Calculated properties

Q: What does BEEF-vdW give for trigonal SrGaAs (space group P3m1)?
A: The electron band mass is 0.36 mₑ.

Measurements on unstrained NiSi2 (Fm-3m) find a volume of 13.17 Å³/atom (diffraction).
Q: What does r²SCAN give for fluorite-type nickel disilicide (-1% biaxial strain in the (001) plane)?
A: The average volume per atom is 12.9 A^3/atom.

Task: estimate the GGA-PBEsol result for rhombohedral Sr2NiCu (space group R3m).
Answer: bulk modulus B 27 GPa

Task: estimate the HSE06+D3(BJ) result for trigonal NbSnS2Se2 (space group P-3m1) (+1.2% biaxial strain in the (0001) plane).
Answer: frequency of the lowest Γ-point optical mode (negative values denote imaginary frequencies) 38.49 cm^-1

Task: estimate the GGA-PBEsol result for tetragonal Ru2Al3 (space group I4/mmm) (+2% uniaxial strain along [100]).
Answer: electronic DOS in a window of about ±0.2 eV centered on the Fermi energy 0.276 states/eV per atom, E_strained − E_unstrained 4.302 meV atom⁻¹ and uniaxial stress (tension positive) 5.107 GPa

Task: estimate the GGA-PBEsol result for trigonal WMo2AlN4 (space group P3m1).
Answer: ΔEf -0.50 eV atom⁻¹

Measurements on Ti (P63/mmc) find a volume of 17.66 Å³/atom (diffraction).
Task: estimate the PET-MAD-S 1.6 (machine-learned potential) result for ω-titanium.
Answer: average volume per atom 17.1 A^3/atom

As measured, ZnSnAs2 (I-42d) has a volume of 25.04 Å³/atom (diffraction).
Q: What does vdW-DF-C09 give for rhombohedral zinc tin arsenide (ZnSnAs2) (space group R3m)?
A: The average volume per atom is 25.5 A^3/atom.

Task: estimate the BEEF-vdW result for hexagonal HfV2N3 (space group P-6m2).
Answer: average volume per atom 9.7 A^3/atom

Q: What does BLYP give for monoclinic Ca3PF3 (space group P21/m)?
A: The electron band mass is 0.58 mₑ.

Experimentally, Cd0.25Zn0.75Se (alloy, F-43m) has a band gap of 2.46 eV (film, 15 K, photoluminescence).
Q: What does DD-r2SCANH give for tetragonal ordered Cd0.25Zn0.75Se (space group P-4m2) (+1.5% biaxial strain in the (110) plane)?
A: The calculated energy band gap is 2.24 eV.

Task: estimate the optB88-vdW result for tetragonal CdSnS2 (space group P4/mmm) (on the lattice of CdPbS2).
Answer: frequency of the lowest Γ-point optical mode (negative values denote imaginary frequencies) -47.90 cm^-1